According to r2SCAN+U, MoSnInCdO6 (R3) has a bulk modulus B of 180 GPa.
At the r²SCAN level, Mn4Ni2Pt2B (P4/mmm) shows a G-modulus of 68 GPa and an elastic modulus of 179 GPa.
According to r²SCAN, SrTiIrO6 (P312) has a volume of 14 A^3/atom.
At the BEEF-vdW level, IrCaGe2 (Cmcm) shows a magnetic moment per atom of 0.0 Bohr magnetons per atom.
At the r²SCAN level, Ca7B2 (P4/mmm) shows a ΔHf of -0.1 eV/atom.
At the r2SCAN+U level, VRhOF4 (Pc) shows a volume of 12 A^3/atom.
At the r²SCAN level, the (1 1 1) surface plane of V2BeO6 (P2) (remark: may be polar) shows a γ_surf of 0.9 J/m^2.
According to HSE, GaBiCl6 (Cm) has a calculated energy band gap of 4.1 eV.
According to r2SCAN+rVV10, VSe5 (C2) has a maximum atomic magnetic moment μ_max of 1.28 μB, a saturation magnetic polarisation Js of 0.00 T and an energy advantage of parallel spin alignment over the best alternative arrangement of -4 meV per magnetic atom.
At the r²SCAN level, TiGeO4 (P21/c) shows a calculated smallest direct gap of 1.95 eV.
At the r²SCAN level, In2Ca2O5 (Cmcm) (ISPIN = 1) shows a ΔHf of -2.5 eV/atom.
At the r2SCAN+rVV10 level, InSiPS2 (P21212) shows a magnetic moment per atom of 0.0 Bohr magnetons per atom.
At the r2SCAN+rVV10 level, TiLaAs2 (P4/nmm) shows a ΔHf of -1.2 eV/atom.
At the r2SCAN+U level, InTiIrO5 (P3m1) (remark: the magnetic order is undecided) shows a maximum atomic magnetic moment μ_max of 0.12 μB, a saturation magnetic polarisation Js of 0.04 T and a modulus of the electron spin polarization P(EF) of 64 %.
At the r²SCAN level, In2TiC (P3m1) shows a mass density of 6.57 g/cm³, an energy above the convex hull of competing phases of 345 meV per atom, a cohesive energy Ec of 4.42 eV/atom and a density of states at the Fermi level of 0.19 per eV per atom.
At the r²SCAN level, WZnSiN4 (I212121) shows a volume of 12 A^3/atom.
At the a test of r2SCAN+U's magnetic order (no splitting calculated) level, columbite-type NiV2O6 (Pbcn) shows a HSE06 mean altermagnetic band splitting of 0.000 eV.
At the r2SCANh level, Nb3LaSr3O12 (R3) shows a calculated smallest direct gap of 4.72 eV, a mass density of 5.75 g/cm³ and an energy above the convex hull of competing phases of 5 meV per atom.
According to r²SCAN, HoMn12 (I-4m2) (remark: 4f moments left out; the magnetic order is undecided) has a maximum atomic magnetic moment μ_max of 3.78 μB, a saturation magnetic polarisation Js of 0.00 T and a modulus of the electron spin polarization P(EF) of 0.00 %.
At the r2SCAN+rVV10 level, Sn2Cu3O5 (Cmc21) shows a mass density of 7.25 g/cm³, an energy above the convex hull of competing phases of 112 meV per atom, a cohesive energy Ec of 4.58 eV/atom and a density of states at the Fermi level of 0.07 per eV per atom.
According to HSE, BaLi2SiO4 (P63cm) has a magnetic moment per atom of 0.0 Bohr magnetons per atom.
At the r²SCAN level, InNb3 (P4/mmm) shows a magnetic moment per atom of 0.0 Bohr magnetons per atom.
According to r²SCAN, Al3Fe6Mn (P21/m) has a mass density of 6.24 g/cm³, an energy above the convex hull of competing phases of 69 meV per atom, a cohesive energy Ec of 4.35 eV/atom and a density of states at the Fermi level of 0.49 per eV per atom.
At the r²SCAN level, Ta3Cu (Pm-3n) shows a magnetic moment per atom of 0.1 Bohr magnetons per atom.
According to r2SCAN+rVV10, Ti2Te3 (C2/m) has a maximum atomic magnetic moment μ_max of 0.91 μB, a saturation magnetic polarisation Js of 0.18 T, a modulus of the electron spin polarization P(EF) of 81 % and an energy advantage of parallel spin alignment over the best alternative arrangement of 11 meV per magnetic atom.
Experiment gives BaTiB2O6 (R-3) a volume of 11.92 Å³/atom (diffraction). According to r2SCAN+rVV10, BaTiB2O6 (R-3c) has a volume of 12 A^3/atom.
According to PBEsol+DMFT at 600 K with J = 0.1 eV and a fixed double counting, Bi3Ti3Cs (Immm) (j: 0.1, double counting: fixed, bands: pbesol, kelvin: 600) has a share of the density of states projected onto magnetic ions at the poorer gap edge in dynamical mean-field theory (0 if there is no gap or a wide band sets it) of 0.00 %.
At the r²SCAN level, NbLa2O5 (I4/m) shows a calculated smallest direct gap of 2.00 eV.
In experiments on AlPO4 (phase not stated), the formation enthalpy is -1733.8 kJ/mol (single crystal, 298 K). At the r²SCAN level, AlPO4 (P21) shows a ΔHf of -2.6 eV/atom.
At the r²SCAN level, In5Ge3 (P21/c) shows a mass density of 6.43 g/cm³, a cohesive energy Ec of 2.93 eV/atom and a density of states at the Fermi level of 0.32 per eV per atom.
At the r²SCAN level, InAlSn3N4 (P1) shows a magnetic moment per atom of 0.0 Bohr magnetons per atom.
According to r2SCAN+U, Co2As2O7 (P1) has a maximum atomic magnetic moment μ_max of 2.60 μB, a saturation magnetic polarisation Js of 0.00 T and an energy advantage of parallel spin alignment over the best alternative arrangement of -7.7 meV per magnetic atom.